Ga19P7Se13 in Cm was studied in r2SCAN+rVV10, where its formation energy per atom equals -0.59 eV/atom.
Ba<sub>4</sub>Bi<sub>2</sub>O in #139 was studied in r2SCAN+rVV10, where its formation energy per atom equals -1.73 eV/atom.
Ba<sub>7</sub>Cl<sub>2</sub>F<sub>12</sub> in #174 was studied in r²SCAN, where its formation energy per atom equals -4.03 eV/atom.
Within r2SCAN+U, ramsdellite MnO<sub>2</sub> in #62 is found to have a formation energy per atom of -1.83 eV/atom. As measured, it has a formation enthalpy of -520.1 kJ/mol (orthorhombic, 298 K).
MgInAsSe in #160 was studied in HSE, where its formation energy per atom equals -0.82 eV/atom.
Within r²SCAN, Co<sub>5</sub>Be<sub>3</sub>GeSi in #129 is found to have a formation energy per atom of -0.32 eV/atom.
Within r2SCAN+U, CoSO<sub>4</sub> in #63 is found to have a formation energy per atom of -1.55 eV/atom. Experiment gives CoSO4 (Cmcm) a formation enthalpy of -888 kJ/mol (powder, 298.15 K, calorimetry).
Mg<sub>6</sub>B<sub>2</sub>N in #187 was studied in GGA-PBEsol, where its formation energy per atom equals -0.20 eV/atom.
Within r2SCAN+rVV10, B<sub>2</sub>BiAs in #115 is found to have a formation energy per atom of 0.44 eV/atom.
Within HSE, Ga<sub>3</sub>AlN<sub>4</sub> in #215 is found to have a formation energy per atom of -0.78 eV/atom.
Within r²SCAN, Mg<sub>6</sub>Sn<sub>2</sub>Sb in #164 is found to have a formation energy per atom of -0.25 eV/atom.
Within r²SCAN, Ni<sub>3</sub>ZnAl<sub>2</sub> in #164 is found to have a formation energy per atom of -0.53 eV/atom.